First-principles data

the RPA on formation and cohesion (on r2SCAN's orbitals) run on β-Nb₂N finished: formation energy by the RPA = -0.98 eV per atom, cohesive energy by the RPA = 7.22 eV per atom; vs measured: formation enthalpy = -255.6 kJ/mol (298.15 K, combustion bomb calorimetry)
the RPA on formation and cohesion (on r2SCAN's orbitals) run on Ag1 O6 Ta1 W1 in #146 finished: formation energy by the RPA = -2.15 eV per atom, cohesive energy by the RPA = 5.92 eV per atom